formula & symmetry & case & functional & remark & result & experiment \\
\hline
thallium gallium telluride (TlGaTe$_2$) & Ama2 & - & GGA-PBEsol & - & lowest optical phonon at the zone centre (negative if imaginary) 19.67 cm⁻¹ & - \\
ZnNi$_5$ & Cmmm & -3% strain applied along the [100] axis & GGA-PBEsol & - & longest distance from Ni to its first shell of neighbours 2.524 Å; mean transverse strain 1.226 % & - \\
Zr$_2$VAu & P4/mmm & - & GGA-PBEsol & - & lowest optical phonon at the zone centre (negative if imaginary) 109.1 cm⁻¹ & - \\
Rb$_2$KCu$_3$Bi$_2$ & R$\bar{3}$m & - & PBEsol+D3(BJ) & - & hole mass (harmonic mean over directions) 0.645 m_e & - \\
ScCo$_2$Ga$_4$ & I4/mmm & at 8 gigapascals & GGA-PBEsol & - & volume 13.2 Å³ per atom & - \\
3R-MoS2 & R3m & +4.5% shear strain between [1-100] and [0001] & rev-vdW-DF2 & - & hole mass (harmonic mean over directions) 0.750 m_e; energy relative to the unstrained cell 2.368 meV/atom; shear stress 1.004 GPa & unstrained MoS2 (2H, P63/mmc): hole mass = 0.8 m_e (in the basal plane, 20 K, ARPES) \\
ZrTe & P-6m2 & +3% uniaxial strain along [1-100] & r²SCAN & - & lattice constant a 3.887 Å; lattice constant c 3.832 Å; density 7.387 g/cm³; mean distance to the nearest neighbour 2.929 Å; shortest distance from Te to its first shell of neighbours 2.929 Å; longest distance from Te to its first shell of neighbours 2.947 Å & unstrained ZrTe (P-6m2): a = 3.76, c = 3.86 Å (diffraction) \\
SrAsP & Pna21 & - & mBEEF & doubtful: it includes the strain energy of another functional's geometry & formation energy -0.77 eV per atom & - \\
Pd$_2$AuSn & P4/mmm & - & r²SCAN & - & density of states within about 0.2 eV of the Fermi level 0.595 states/eV per atom; mean Fermi velocity 4.831 10⁵ m/s; shear modulus (Hill average) 33.93 GPa; Young's modulus (Hill average) 94.83 GPa; elastic constant C11 190.9 GPa; elastic constant C12 127.3 GPa & - \\
Sc$_2$GeO$_4$ & Fd$\bar{3}$m & at 4 gigapascals & DD-PBE0 & - & calculated band gap 3.20 eV & - \\
V$_2$MnGa & Ama2 & - & GGA-PBEsol & - & volume 12.3 Å³ per atom & - \\
magnesium indium selenide (MgIn$_2$Se$_4$) & P$\bar{4}$2m & - & PET-OMat-S (machine-learned potential) & - & formation energy -0.75 eV per atom & - \\